Computed values

Calculations on GaAlNAs (P3m1, trigonal) with PW91 yield a density of states within about 0.2 eV of the Fermi level of 0.101 states/eV per atom.
Calculations on MnFeCo6 (P4/mmm) with DFT (LDA) yield a lattice constant a of 3.391 Å, a lattice constant c of 6.788 Å, a density of 9.881 g/cm³, a mean distance to the nearest neighbour of 2.388 Å, a shortest distance from Fe to its first shell of neighbours of 2.398 Å and a longest distance from Fe to its first shell of neighbours of 2.413 Å.
With PBE0@PBE, we obtain for a sheet of GaS (+1.5% uniaxial strain in its plane, at right angles to a shortest lattice vector) a calculated band gap of 3.79 eV.
Calculations on Zr2CrB2 (P4/mbm) (+2% biaxial strain in the (001) plane) with DFT-PBE (remark: not the ground state) yield a density of states within about 0.2 eV of the Fermi level of 0.701 states/eV per atom, a spin polarisation near the Fermi level of -48.40 %, a largest spin moment on one atom of 1.093 μB, an energy relative to the unstrained cell of 11.42 meV/atom and a mean in-plane stress, positive in tension of 6.782 GPa.
Calculations on TiSiO4 (Cmcm, orthorhombic) with DFT-PBEsol yield a lowest optical phonon at the zone centre (negative if imaginary) of -69.37 cm⁻¹, a mean electronic relative permittivity of 4.663 and a long-wavelength refractive index (mean over directions) of 2.159.
With optB88-vdW, we obtain for Hf2VRu3Si3 (Amm2, orthorhombic) a density of states within about 0.2 eV of the Fermi level of 0.626 states/eV per atom, a spin polarisation near the Fermi level of 10.93 % and a largest spin moment on one atom of 0.760 μB.
With rSCAN, we obtain for Cd4HgS2Te3 (Cm, monoclinic) a hole mass (harmonic mean over directions) of 0.158 m_e.
With DFT-r2SCAN, we obtain for ordered In0.5Ga0.5Se (P4/mmm, tetragonal) a density of states within about 0.2 eV of the Fermi level of 0.374 states/eV per atom.
Calculations on InGaY2N4 (Pm, monoclinic) with DFT-r2SCAN yield a volume of 15.8 Å³ per atom.
As measured, InSe (R3m) has a band gap of 1.26 eV (300 K, Photoluminescence). Calculations on γ-InSe (R3m, rhombohedral) with HSE06@PBE yield a calculated band gap of 0.85 eV.
Calculations on ordered In0.5Ga0.5N (P3m1, trigonal) with revPBE yield an energy of formation of -0.11 eV per atom.
Calculations on Na2TiMoO6 (R3, rhombohedral) (ε_biax = +1.5% in the (0001) plane) with DFT (LDA) yield an energy relative to the unstrained cell of 4.367 meV/atom and a mean in-plane stress, positive in tension of 4.156 GPa.
With DFT-PBEsol, we obtain for Sc2GaAlS5O (Cm, monoclinic) a shear modulus (Hill average) of 36.67 GPa, a Young's modulus (Hill average) of 95.98 GPa, a Poisson's ratio (Hill average) of 0.309, a longitudinal speed of sound in a polycrystal of 6.336 km/s and a transverse speed of sound in a polycrystal of 3.333 km/s.
Calculations on a 2D sheet of CdBiSbTe4 with DFT-HSE06 yield an ionization potential of 5.24 eV.
With HSE06@PBE, we obtain for W2Mo2SSe7 (Pm, monoclinic) a calculated smallest direct gap of 1.696 eV.
With DFT-PBE, we obtain for HgCd2O3 (Cm) a calculated band gap of 0.00 eV.
Calculations on CuPt-ordered Ga0.5Al0.5As (R3m, rhombohedral) with r²SCAN0 yield a calculated smallest direct gap of 2.329 eV.
With PET-OMat-S (machine-learned potential), we obtain for AuAgSn8 (C222) a lowest optical phonon at the zone centre (negative if imaginary) of 21.44 cm⁻¹.
Calculations on BaPbZr2O6 (Pmm2, orthorhombic) with DFT-PBEsol yield a volume of 14.6 Å³ per atom.
Calculations on Ta3V3B8 (Cm, monoclinic) with DFT (LDA) yield a density of states within about 0.4 eV of the Fermi level of 0.353 states/eV per atom.
With PET-OMAD-S (machine-learned potential), we obtain for ordered In0.5Al0.5Sb (P3m1, trigonal) a volume of 31.7 Å³ per atom.
With SevenNet-0 (machine-learned potential), we obtain for ScMnCo (Imma, orthorhombic) (remark: not the ground state) an energy of formation of -0.31 eV per atom.
Calculations on Sc5AlIn2N8 (P2) (-0.75% biaxial strain in the (001) plane) with SevenNet-0 (machine-learned potential) yield an energy relative to the unstrained cell of 1.628 meV/atom and a mean in-plane stress, positive in tension of -3.061 GPa.
Calculations on GaB2As3 (Imm2, orthorhombic) with DFT-r2SCAN yield a hole mass (harmonic mean over directions) of 0.205 m_e.
Calculations on In3P2As (Cc, monoclinic) with HSE06@PBE yield a calculated smallest direct gap of 0.960 eV.
With DFT-PBEsol, we obtain for KLiTe (P4/nmm, tetragonal) (ε_biax = +1.5% in the (001) plane) a lowest optical phonon at the zone centre (negative if imaginary) of 68.89 cm⁻¹, a mean electronic relative permittivity of 4.578, a long-wavelength refractive index (mean over directions) of 2.140 and a birefringence (extraordinary less ordinary index) of -0.089.
Calculations on ordered Hf0.6Ti0.4N (R-3m, rhombohedral) (-1% [11-20] uniaxial strain) with MACE-MPA-0 (machine-learned potential) yield a volume of 10.8 Å³ per atom.
Calculations on ordered Al0.75In0.25 (I4/mmm, tetragonal) (ε_biax = -2% in the (001) plane) with PET-OMat-S (machine-learned potential) yield a volume of 19.0 Å³ per atom.
Calculations on Cd3In2SiO8 (Cm, monoclinic) (ε_biax = +2% in the (100) plane) with DFT-PBE yield a volume of 14.0 Å³ per atom.
Calculations on Sr2RuSnO6 (C2/m, monoclinic) (-1% [100] uniaxial strain) with DFT-PBEsol yield a lattice constant a of 9.625 Å, a lattice constant b of 5.615 Å, a lattice constant c of 5.703 Å, a density of 6.453 g/cm³, a mean distance to the nearest neighbour of 2.091 Å and a shortest distance from Sn to its first shell of neighbours of 2.048 Å.
Calculations on InGaAlP3 (Imm2, orthorhombic) with r²SCAN+D3(BJ) yield a hole mass (harmonic mean over directions) of 0.266 m_e.
With DFT-PBEsol, we obtain for HfTiFe2H2 (Amm2, orthorhombic) a density of states within about 0.2 eV of the Fermi level of 0.772 states/eV per atom, a spin polarisation near the Fermi level of -14.77 % and a largest spin moment on one atom of 0.355 μB.